Computed values

Crystal & Symmetry & Functional & Volume [Å³ per atom] & measured \\
\hline
FeGaAl & #47 & r²SCAN & 15.4 & - \\
monoclinic zinc orthoborate & - & r²SCAN & 11.1 & volume = 11.16 Å³/atom (diffraction) \\
V2GeC & P63/mmc & r²SCAN & 11.7 & - \\
Mn23B6 & #225 & r²SCAN & 11.2 & - \\
arupite (Ni3(PO4)2·8H2O) & - & r²SCAN+U+rVV10 & 7.7 & volume = 7.99 Å³/atom (298 K, diffraction) \\
V5Te4 & C2/m & r²SCAN & 22.4 & - \\
rutile tin dioxide & #136 & r²SCAN & 12.1 & volume = 11.91 Å³/atom (diffraction) \\
Li2VF5 & #15 & HSE & 10.6 & - \\
Mg4MnB10 & #191 & r²SCAN & 9.2 & - \\
TiCoBi & #216 & GGA-PBEsol & 17.6 & - \\
Ba6Y2Ga4O15 & #13 & r²SCAN & 16.3 & - \\
Sr2NdMn2O7 & I4/mmm & r²SCAN & 12.3 & - \\
MnFe2 & #63 & r²SCAN & 13.1 & - \\
Gd3NbO7 & Cmcm & r²SCAN & 13.7 & - \\
NbPtGe & #62 & r²SCAN & 16.0 & - \\
orthorhombic ZnSiN2 & Pna21 & HSE & 10.3 & - \\